LDA predicts that trigonal FeSb₂O₆ (P3̄1c) has a mean density of states in a window of roughly ±0.4 eV centred on EF of 0.346 states/eV per atom, a degree of spin polarisation around EF of -83.12 % and a maximum spin magnetic moment on a single atom of 3.584 Bohr magnetons.
r²SCAN predicts that rhombohedral TaSnTiS₆ (R3) ((0001)-plane biaxial strain: +1.6%) has a calculated electronic band gap of 0.0 eV.
r²SCAN gives trigonal Zn₈NbMn₃ (P3m1) (same cell size and shape as Ti₃NbZn₈) a mean density of states in a window of roughly ±0.4 eV centred on EF of 0.444 states/eV per atom, a degree of spin polarisation around EF of -14.25 % and a maximum spin magnetic moment on a single atom of 4.058 Bohr magnetons.
HSE predicts that tetragonal Mo₅W₄Al (P4/mmm) (remark: doubtful: it includes the strain energy of another functional's geometry) has a heat of formation of 0.0 eV atom⁻¹.
Measurements on CO2 (cubic) find a refractive index of 1.4 (at 589 nm, solid CO2). HSE06+BSE gives CO2-III (Cmce) an Eb^exc of the direct-exciton ground state of 4.895 eV and a BSE refractive index at 589 nm of 1.503.
PBE+U predicts that rhombohedral Ni₃PO₇ (R3m) has a maximum spin magnetic moment on a single atom of 1.920 Bohr magnetons.
r²SCAN predicts that tetragonal ZnAg₃Y₄ (P4/mmm) has a cell parameter a of 3.608 Å, a lattice parameter c of 14.44 Å, a mass per unit volume of 6.579 g/cm³, an avg. NN distance rNN of 3.118 Å, a shortest Y–neighbor distance in the first coordination shell of 3.089 Å and a maximum distance from Y to its first-shell neighbors of 3.650 Å.
LDA gives tetragonal In₂AuTi (P4/mmm) a mean density of states in a window of roughly ±0.2 eV centred on EF of 0.529 states/eV per atom and a Fermi-surface average of vF of 4.382 10⁵ m/s.
r²SCAN gives tetragonal CuZn₂Mo (I4/mmm) a magnetization M of 0.3 μB/atom.
HSE gives orthorhombic NbCs₃O₄ (Imm2) ((001)-plane biaxial strain: +0.75%) a calculated lowest direct bandgap of 4.759 eV, an elastic strain energy of 0.222 meV per atom and an average in-plane stress (tensile positive) of 0.302 GPa.
GGA-PBEsol gives Au2Ga (P63/mmc) a calculated electronic band gap of 0.0 eV.
HSEsol predicts that CoAuCu3In (P3m1) has a magnetization M of 0.3 μB/atom.
GGA-PBEsol gives orthorhombic ordered In₀.₃₇₅Ga₀.₆₂₅P₀.₆₂₅As₀.₃₇₅ (Pmm2) a heat of formation of -0.3 eV atom⁻¹.
GGA-PBEsol gives tetragonal Al₅Ti₄Ru (P4/mmm) a heat of formation of -0.4 eV atom⁻¹.
optB86b-vdW gives trigonal Ga₂Pd₄Mg₃ (P3̄m1) ((0001)-plane biaxial strain: -1.2%) a calculated electronic band gap of 0.0 eV.
In experiments on YTaO4 (P2/c), a = 5.11, c = 5.292 Å (XRD, on the paper's own axes). In experiments on YTaO4 (M' monoclinic, P2/c), the density is 7.55 g/cm³ (lightly doped phosphor). r²SCAN gives M'-type yttrium tantalate a cell parameter a of 5.121 Å, a b of 5.466 Å, a lattice parameter c of 5.311 Å, a mass per unit volume of 7.507 g/cm³, an avg. NN distance rNN of 1.979 Å and a β angle of the conventional unit cell of 96.45 degrees.
LDA predicts that trigonal PbGe₃ (P3m1) (same cell size and shape as SnGe₃) has a mean density of states in a window of roughly ±0.2 eV centred on EF of 0.260 states/eV per atom.
PET-OMAD-S (machine-learned potential) gives orthorhombic B₅P₂AsSb₂ (Imm2) a θD^el of 587.0 K.
HSE gives monoclinic ordered BaCaZnAs₀.₅P₀.₅Bi (Cm) (pressure: 4.5 GPa) a maximum distance from Bi to its first-shell neighbors of 2.723 Å and a dilatation ΔV/V of -8.573 %.
PET-OMAD-S (machine-learned potential) predicts that Cd3SSeTe (Imm2) has a heat of formation of -0.4 eV atom⁻¹.
Experiment gives unstrained C14H8Se2 (P21/c) a volume of 12.07 Å³/atom (298 K, diffraction). PET-OMAD-S+D3(BJ) (machine-learned potential) gives monoclinic C₁₄H₈Se₂ (P2₁/c) ((100)-plane biaxial strain: -1%) a V/N of 11 Å³ per atom.
SevenNet-0+D3(BJ) (machine-learned potential) predicts that triclinic C₂₆H₁₀N₄Se₄ (P1̄) has a V/N of 12 Å³ per atom.
r2SCAN+D3(BJ) predicts that fcc Ar (Fm-3m) (at 4.5 GPa) has a V/N of 25 Å³ per atom.
r²SCAN gives Mn4NiAl5 (P4/mmm) (-2% biaxial strain in the (100) plane) a mean density of states in a window of roughly ±0.2 eV centred on EF of 0.448 states/eV per atom, a degree of spin polarisation around EF of -25.00 %, a maximum spin magnetic moment on a single atom of 2.761 Bohr magnetons, an elastic strain energy of 9.940 meV per atom and an average in-plane stress (tensile positive) of -6.152 GPa.
r²SCAN gives rhombohedral ordered Sn₀.₂Ge₀.₈S₀.₆Te₀.₄ (R3m) ((0001)-plane biaxial strain: +0.8%) a cell parameter a of 4.025 Å, a lattice parameter c of 53.04 Å, a mass per unit volume of 5.093 g/cm³, an avg. NN distance rNN of 2.686 Å, a shortest S–neighbor distance in the first coordination shell of 2.582 Å and a maximum distance from S to its first-shell neighbors of 3.114 Å.
LDA predicts that Y2Ir2Co (Immm) (at 15 GPa) has a magnetization M of 0.1 μB/atom.
Experimentally, Bi2Te3 (R-3m) has a smallest direct gap of 0.18 eV. r2SCAN+D3(BJ) gives monoclinic bismuth telluride (Bi₂Te₃) (C2/m) a calculated lowest direct bandgap of 0.887 eV.
AM05 predicts that rhombohedral GaZn₂La₄ (R3̄m) has a mean density of states in a window of roughly ±0.2 eV centred on EF of 1.157 states/eV per atom.
EAM (force field) gives orthorhombic Al₅PtCoTa (Pmm2) (remark: doubtful: it relaxed to a cell whose proportions differ from the given one's by over 8%) a bulk modulus B0 of 126 GPa.
r²SCAN gives hexagonal ordered Mo₀.₅W₀.₅N₂ (P6̄m2) (+3% (112̄0) biaxial strain, out-of-plane dimension fixed) a calculated lowest direct bandgap of 1.129 eV.
HISS gives LuPdAl (Pnma) (-3% uniaxial strain along [001]) a calculated electronic band gap of 0.0 eV.
GGA-PBEsol predicts that Co4Cu5Ni (P2/m) (-0.8% uniaxial strain along [100]) has a magnetization M of 0.7 μB/atom.